Computed values

PBEsol run on trigonal B₂NP (P3m1, No. 156), under biaxial strain of +0.75% in the (0001) plane finished: unit cell dimension a = 2.898 Å, cell parameter along the c axis = 4.846 Å, density ρ = 3.138 g/cm^3, mean NN distance = 1.695 Å, shortest center-to-vertex distance in the P coordination polyhedron = 1.852 Å, distance from P to its farthest first-shell neighbor = 1.972 Å
PBEsol run on trigonal HfSiC₂ (P3m1, No. 156), +2% strain applied along the [1-100] axis finished: unit cell dimension a = 3.410 Å, cell parameter along the c axis = 5.273 Å, density ρ = 7.292 g/cm^3, mean NN distance = 1.947 Å, shortest center-to-vertex distance in the C coordination polyhedron = 1.852 Å, distance from C to its farthest first-shell neighbor = 2.227 Å
PBEsol run on cubic Li₂AuSn (F-43m, No. 216), under an applied pressure of 8 GPa finished: unit cell dimension a = 6.235 Å, density ρ = 9.031 g/cm^3, mean NN distance = 2.700 Å, shortest center-to-vertex distance in the Sn coordination polyhedron = 2.700 Å, distance from Sn to its farthest first-shell neighbor = 2.700 Å, volume change = -9.112 % [experiment: Li2AuSn (F-43m) at ambient pressure: a = 6.438 Å (diffraction)]
PBEsol run on rhombohedral Sb finished: unit cell dimension a = 4.322 Å, cell parameter along the c axis = 11.07 Å, density ρ = 6.771 g/cm^3, mean NN distance = 2.924 Å, shortest center-to-vertex distance in the Sb coordination polyhedron = 2.924 Å, distance from Sb to its farthest first-shell neighbor = 3.305 Å [experiment: a = 4.308, c = 11.274 Å (α, 298 K, average of several determinations, X-ray diffraction), density 6.62 g/cm³ (trigonal, 293 K)]
PBEsol run on tetragonal AlB₂P₂As (I-4m2, No. 119), +1% strain applied along the [001] axis finished: unit cell dimension a = 3.430 Å, cell parameter along the c axis = 15.36 Å, density ρ = 3.410 g/cm^3, mean NN distance = 2.084 Å, shortest center-to-vertex distance in the As coordination polyhedron = 2.099 Å, distance from As to its farthest first-shell neighbor = 2.099 Å
PBEsol run on Heusler LiIrGa₂ finished: unit cell dimension a = 6.012 Å, density ρ = 10.35 g/cm^3, mean NN distance = 2.603 Å [experiment: a = 6.032 Å (295 K, powder X-ray diffraction)]
PBEsol run on zinc-blende ZnS (F-43m), -0.75% uniaxial strain along [111] finished: unit cell dimension a = 5.345 Å, density ρ = 4.238 g/cm^3, mean NN distance = 2.311 Å, shortest center-to-vertex distance in the Zn coordination polyhedron = 2.311 Å, distance from Zn to its farthest first-shell neighbor = 2.316 Å [experiment: unstrained ZnS (sphalerite 3C, F-43m): a = 5.4 Å (cubic cell); unstrained ZnS (sphalerite, F-43m): density 4 g/cm³ (298 K)]
PBEsol run on orthorhombic ScIn₂AlN₄ (Cmmm, No. 65) finished: unit cell dimension a = 6.331 Å, lattice parameter b = 8.948 Å, cell parameter along the c axis = 3.182 Å, density ρ = 6.588 g/cm^3, mean NN distance = 2.183 Å
PBEsol run on chalcopyrite CuInTe₂ finished: unit cell dimension a = 6.182 Å, cell parameter along the c axis = 12.39 Å, density ρ = 6.079 g/cm^3, mean NN distance = 2.620 Å, shortest center-to-vertex distance in the Cu coordination polyhedron = 2.555 Å, distance from Cu to its farthest first-shell neighbor = 2.555 Å [experiment: a = 6.179, c = 12.36 Å (tetragonal), density 6.1 g/cm³ (chalcopyrite)]
r²SCAN run on WC-type ZrTe, -1.2% strain applied along the [0001] axis finished: unit cell dimension a = 3.825 Å, cell parameter along the c axis = 3.822 Å, density ρ = 7.504 g/cm^3, mean NN distance = 2.920 Å, shortest center-to-vertex distance in the Te coordination polyhedron = 2.920 Å, distance from Te to its farthest first-shell neighbor = 2.920 Å [experiment: unstrained ZrTe (P-6m2): a = 3.763, c = 3.862 Å (diffraction)]
PBEsol run on B2 RhAl, -1% strain applied along the [111] axis finished: unit cell dimension a = 2.967 Å, density ρ = 8.256 g/cm^3, mean NN distance = 2.548 Å, shortest center-to-vertex distance in the Rh coordination polyhedron = 2.548 Å, distance from Rh to its farthest first-shell neighbor = 2.577 Å, mean transverse normal strain = 0.261 % [experiment: unstrained RhAl (B2, Pm-3m): a = 2.981 Å; unstrained RhAl (Pm-3m): density 8.1 g/cm³ (X-ray)]
PBEsol run on alpha′-Ag₃In (Pm-3m, No. 221) finished: unit cell dimension a = 4.140 Å, density ρ = 10.26 g/cm^3, mean NN distance = 2.927 Å [experiment: a = 4.144 Å (diffraction)]
PBE+D3(BJ) run on 2H-SnS₂, under an applied pressure of 6 GPa finished: unit cell dimension a = 3.604 Å, cell parameter along the c axis = 5.303 Å, density ρ = 5.089 g/cm^3, mean NN distance = 2.549 Å, shortest center-to-vertex distance in the Sn coordination polyhedron = 2.549 Å, distance from Sn to its farthest first-shell neighbor = 2.549 Å [experiment: SnS2 (2H, P-3m1) at ambient pressure: a = 3.638 Å; SnS2 (berndtite, P-3m1) at ambient pressure: density 4.5 g/cm³ (synthetic)]
PBEsol run on C54 TiSi₂ (Fddd, No. 70), under an applied pressure of 6 GPa finished: unit cell dimension a = 4.698 Å, lattice parameter b = 8.060 Å, cell parameter along the c axis = 8.424 Å, density ρ = 4.332 g/cm^3, mean NN distance = 2.497 Å, shortest center-to-vertex distance in the Ti coordination polyhedron = 2.510 Å [experiment: TiSi2 (C54, Fddd) at ambient pressure: density 4.04 g/cm³; TiSi2 (Fddd): a = 4.8, b = 8.268, c = 8.552 Å (diffraction, on the paper's own axes)]
PBEsol run on rhombohedral GeTe finished: unit cell dimension a = 4.165 Å, cell parameter along the c axis = 10.45 Å, density ρ = 6.355 g/cm^3, mean NN distance = 2.838 Å [experiment: a = 4.17, c = 10.71 Å (rhombohedral), density 6.19 g/cm³ (298 K)]
PBEsol run on hexagonal TaB₂, under biaxial strain of -3% in the (11-20) plane finished: unit cell dimension a = 3.033 Å, cell parameter along the c axis = 3.183 Å, density ρ = 12.96 g/cm^3, mean NN distance = 1.934 Å, shortest center-to-vertex distance in the Ta coordination polyhedron = 2.351 Å, distance from Ta to its farthest first-shell neighbor = 2.398 Å [experiment: unstrained TaB2 (AlB2 type, P6/mmm): density 12.6 g/cm³ (X-ray density); unstrained TaB2 (hexagonal, P6/mmm): a = 3.098 Å]
PBEsol run on greenockite (CdS), under an applied pressure of 4 GPa finished: unit cell dimension a = 4.051 Å, cell parameter along the c axis = 6.599 Å, density ρ = 5.118 g/cm^3, mean NN distance = 2.477 Å, shortest center-to-vertex distance in the S coordination polyhedron = 2.477 Å, distance from S to its farthest first-shell neighbor = 2.482 Å [experiment: CdS (P63mc) at ambient pressure: a = 4.135, c = 6.712 Å (298 K, powder X-ray diffraction), density 4.82 g/cm³ (300 K)]
PBEsol run on zinc-blende ZnSe (F-43m), at 4 GPa finished: unit cell dimension a = 5.530 Å, density ρ = 5.668 g/cm^3, mean NN distance = 2.395 Å, shortest center-to-vertex distance in the Zn coordination polyhedron = 2.395 Å, distance from Zn to its farthest first-shell neighbor = 2.395 Å, volume change = -5.199 % [experiment: ZnSe (F-43m) at ambient pressure: density 5.266 g/cm³; ZnSe (cF8, F-43m) at ambient pressure: a = 5.66 Å]
PBEsol run on B4 MgSe finished: unit cell dimension a = 4.219 Å, cell parameter along the c axis = 6.782 Å, density ρ = 3.280 g/cm^3, mean NN distance = 2.569 Å, shortest center-to-vertex distance in the Se coordination polyhedron = 2.569 Å, distance from Se to its farthest first-shell neighbor = 2.576 Å [experiment: a = 4.145, c = 6.723 Å (hexagonal); MgSe (rock salt, Fm-3m): density 4.21 g/cm³]
PBEsol run on rock-salt NaCl (Fm-3m, No. 225), under an applied pressure of 8 GPa finished: unit cell dimension a = 5.248 Å, density ρ = 2.686 g/cm^3, mean NN distance = 2.624 Å, shortest center-to-vertex distance in the Na coordination polyhedron = 2.624 Å, distance from Na to its farthest first-shell neighbor = 2.624 Å, volume change = -17.64 % [experiment: NaCl (Fm-3m) at ambient pressure: a = 5.64 Å (298 K); NaCl (rock salt, Fm-3m) at ambient pressure: density 2.165 g/cm³]
PBEsol run on body-centered cubic Rb, under biaxial strain of +0.8% in the (111) plane finished: unit cell dimension a = 5.593 Å, density ρ = 1.623 g/cm^3, mean NN distance = 4.800 Å, shortest center-to-vertex distance in the Rb coordination polyhedron = 4.800 Å, distance from Rb to its farthest first-shell neighbor = 4.858 Å, perpendicular strain ε⊥ along the (111) normal = -0.545 % [experiment: unstrained Rb (Im-3m): density 1.52 g/cm³ (printed as specific gravity); unstrained Rb (bcc, Im-3m): a = 5.62 Å (equilibrium value at absolute zero)]
PBEsol run on L12 ScGa3 (Pm-3m) finished: unit cell dimension a = 4.052 Å, density ρ = 6.345 g/cm^3, mean NN distance = 2.865 Å, shortest center-to-vertex distance in the Sc coordination polyhedron = 2.865 Å, distance from Sc to its farthest first-shell neighbor = 2.865 Å [experiment: a = 4.095 Å (diffraction)]
PBEsol run on zinc-blende GaAs (F-43m, No. 216) finished: unit cell dimension a = 5.661 Å, density ρ = 5.295 g/cm^3, mean NN distance = 2.451 Å, shortest center-to-vertex distance in the Ga coordination polyhedron = 2.451 Å, distance from Ga to its farthest first-shell neighbor = 2.451 Å [experiment: a = 5.653 Å (zincblende, table headed low temperature), density 5.32 g/cm³ (cubic, 298 K)]
PBEsol run on NaZnAs (P4/nmm), -2.25% biaxial strain in the (001) plane finished: unit cell dimension a = 4.031 Å, cell parameter along the c axis = 7.143 Å, density ρ = 4.674 g/cm^3, mean NN distance = 2.702 Å, shortest center-to-vertex distance in the As coordination polyhedron = 2.550 Å, distance from As to its farthest first-shell neighbor = 2.550 Å [experiment: unstrained NaZnAs (P4/nmm): a = 4.176 Å]
PBEsol run on δ-AuSn, under biaxial strain of -1.6% in the (11-20) plane finished: unit cell dimension a = 4.305 Å, cell parameter along the c axis = 5.446 Å, density ρ = 11.79 g/cm^3, mean NN distance = 2.784 Å, shortest center-to-vertex distance in the Au coordination polyhedron = 2.723 Å, distance from Au to its farthest first-shell neighbor = 2.857 Å [experiment: unstrained AuSn (NiAs type, P63/mmc): a = 4.322, c = 5.523 Å (298 K); unstrained AuSn (δ, NiAs type, P63/mmc): density 11.74 g/cm³]
PBEsol run on lonsdaleite Si, under an applied pressure of 2 GPa finished: unit cell dimension a = 3.797 Å, cell parameter along the c axis = 6.282 Å, density ρ = 2.378 g/cm^3, mean NN distance = 2.331 Å, shortest center-to-vertex distance in the Si coordination polyhedron = 2.331 Å, distance from Si to its farthest first-shell neighbor = 2.348 Å [experiment: Si (diamond type, Fd-3m) at ambient pressure: density 2.33 g/cm³; Si (δ-Si, α-La type, P63/mmc) at ambient pressure: a = 3.8, c = 6.28 Å (decompressed from β-Si)]
PBEsol run on half-Heusler HfNiSi finished: unit cell dimension a = 5.720 Å, density ρ = 9.413 g/cm^3, mean NN distance = 2.477 Å, shortest center-to-vertex distance in the Hf coordination polyhedron = 2.477 Å, distance from Hf to its farthest first-shell neighbor = 2.477 Å
PBEsol run on rhombohedral InAlO₃ (R3m, No. 160), under biaxial strain of -0.5% in the (0001) plane finished: unit cell dimension a = 3.226 Å, cell parameter along the c axis = 18.01 Å, density ρ = 5.825 g/cm^3, mean NN distance = 1.935 Å, shortest center-to-vertex distance in the O coordination polyhedron = 1.863 Å, distance from O to its farthest first-shell neighbor = 1.901 Å
PBEsol run on palladinite (PdO) finished: unit cell dimension a = 3.035 Å, cell parameter along the c axis = 5.335 Å, density ρ = 8.271 g/cm^3, mean NN distance = 2.021 Å, shortest center-to-vertex distance in the O coordination polyhedron = 2.021 Å, distance from O to its farthest first-shell neighbor = 2.021 Å [experiment: a = 3.043 Å (tetragonal), density 8.31 g/cm³]
PBEsol run on O1-LiTiS₂, under biaxial strain of -0.8% in the (11-20) plane finished: unit cell dimension a = 3.366 Å, cell parameter along the c axis = 6.106 Å, density ρ = 3.277 g/cm^3, mean NN distance = 2.452 Å, shortest center-to-vertex distance in the Li coordination polyhedron = 2.510 Å, distance from Li to its farthest first-shell neighbor = 2.517 Å [experiment: unstrained LiTiS2 (hexagonal layered, P-3m1): a = 3.459, c = 6.188 Å (powder)]
PBEsol run on NaCl-type NaI finished: unit cell dimension a = 6.406 Å, density ρ = 3.787 g/cm^3, mean NN distance = 3.203 Å, mean nearest-neighbour (NN) distance of sodium for a coordination number of 6 = 3.203 Å [experiment: a = 6.475 Å (rock salt), density 3.67 g/cm³ (nominal density)]
PBEsol run on L12 Pt₃Sn (Pm-3m, No. 221) finished: unit cell dimension a = 4.007 Å, density ρ = 18.18 g/cm^3, mean NN distance = 2.833 Å [experiment: a = 4.01 Å (L1_2, 298 K)]